Computed values

KAg3Cl4 [Pm-3m] by PBE+D4 -> energy of formation -0.9 eV per atom
MoAl2 [P6/mmm] by DFT-PBEsol -> energy of formation -0.1 eV per atom
Ni3P [P6322] by DFT (LDA) (remark: doubtful: it includes the strain energy of another functional's geometry) -> energy of formation -0.1 eV per atom [measured: Ni3P (I-4): formation enthalpy = -210 kJ/mol (298 K, thermochemical tables)]
Mg3S2 [R32] by DFT (LDA) -> energy of formation -0.7 eV per atom